The (100) surface of WTiO4 (space group Imm2) (8.0 Å film) was studied in revPBE, where its ionization potential (IP) equals 3.14 eV.
Within GGA-PBE, InGa2As3 (space group Cmc21) (remark: doubtful: it includes the strain energy of another functional's geometry) is found to have a formation energy from the elements of -0.28 eV atom⁻¹.
a magnesium germanium arsenide(010) slab (space group Pna2<sub>1</sub>) (4.2 Å thick film) was studied in GGA-PBEsol, where its electron affinity (EA) equals 4.12 eV.
Within mBJ, a neutral indium-site vacancy in AlInN<sub>2</sub> (space group R3m) (28-atom simulation cell) is found to have a net spin magnetic moment per cell of 3 μ_B and a largest single-site spin moment (m<sub>max</sub>) of 0.583 μ_B.
Within r2SCAN+SOC, an AuSn<sub>2</sub>(111) slab (space group Fm-3m) (7.7 Å thick film) is found to have a work function φ of 4.07 eV.
Ga<sub>2</sub>N<sub>5</sub>Sc<sub>3</sub> (space group C2/m) was studied in DFT-LDA, where its low-frequency dielectric constant equals 102.5.
a Ge<sub>2</sub>Si<sub>2</sub>TiV(110) slab (space group F222) (8.4 Å thick film) was studied in r²SCAN, where its work function φ equals 4.14 eV.
MoW (space group Cmmm) was studied in WC, where its average DOS within approximately ±0.2 eV of the Fermi level equals 0.550 states/eV per atom.
BaMg2Tl (space group Fm-3m) was studied in PET-OMat-S (machine-learned potential), where its polycrystalline shear modulus in the Voigt-Reuss-Hill approximation equals 7.77 GPa, its E<sub>Hill</sub> equals 20.85 GPa, its elastic modulus C<sub>11</sub> equals 32.79 GPa, its elastic modulus C<sub>12</sub> equals 16.65 GPa, its elastic modulus C<sub>44</sub> equals 7.57 GPa and its ν<sub>H</sub> equals 0.342.
Within r²SCAN, a neutral copper-site vacancy (site 2 of 2) in Cu<sub>6</sub>GaSn (space group P-6m2) (24-atom simulation cell) is found to have an average DOS within approximately ±0.4 eV of the Fermi level of 0.309 states/eV per atom.
A freestanding sheet of bismuth telluride (space group R-3m) (2L) was studied in HSE, where its calculated band gap E<sub>g</sub> equals 0.87 eV. In the lab, Bi2Te3 (rhombohedral tetradymite, R-3m) shows a band gap of 0.14 eV (film, 10 layers, 300 K, ARPES).
A freestanding sheet of Sb<sub>2</sub>SeTe<sub>2</sub> (space group Pm) (1 monolayer) was studied in PBE+D3(BJ), where its cleaving energy equals 0.45 J m-2.